Calculated properties

crystal  space group  system  experimental value  method  remark  result
Ti2CuPd5  I4/mmm  -3.6% biaxial strain in the (001) plane  -  GGA-PBEsol  -  spin polarisation in the vicinity of the Fermi level 42.58 %; largest on-site spin moment 0.374 μ_B; strain energy 34.43 meV atom⁻¹; half-trace of the in-plane stress tensor (compression negative) -11.71 GPa
Sr2YSbO6  C2/m, no. 12  -  -  TASK  -  theoretical band gap Eg 5.5 eV
Ba3Ti2O7  Fmm2, no. 42  under an applied pressure of 2.5 GPa  -  GGA-PBEsol  -  average volume per atom 14 A^3/atom
RbCdInI6  P312  -  -  r2SCAN+D3(BJ)-ATM  -  εs 8
La2AuAl7  P-4m2, no. 115  keeping the Sr2AuAl7 lattice  -  r²SCAN  -  theoretical band gap Eg 0.0 eV
SrCa3Rh  Pm-3m, no. 221  -  -  HSE  -  mean density of states in a window of roughly ±0.2 eV centred on EF 0.818 states/eV per atom
InGa5Sb6  P31m, no. 157  -  -  SCAN+rVV10  -  formation enthalpy -0.1 eV per atom
Cu2O  Pn-3m  -  band gap 2.1 eV (cuprite)  GGA-PBEsol  -  theoretical direct gap Eg,dir 0.560 eV
InAl2P2N  Imm2, no. 44  -  -  PET-OMat-S+D3(BJ) (machine-learned potential)  -  average volume per atom 18 A^3/atom
Ta2V2C3  R3m, no. 160  -  -  PET-MAD-S 1.6 (machine-learned potential)  without LO-TO splitting  highest phonon wavenumber at q = 0 (without LO–TO splitting) 687 cm⁻¹
KZnAs  P63/mmc  -  volume 26.43 Å³/atom (diffraction)  GGA-PBEsol  -  average volume per atom 26 A^3/atom
Lu2TeH4  R-3m, no. 166  -  -  GGA-PBEsol  without LO-TO splitting  highest phonon wavenumber at q = 0 (without LO–TO splitting) 1204 cm⁻¹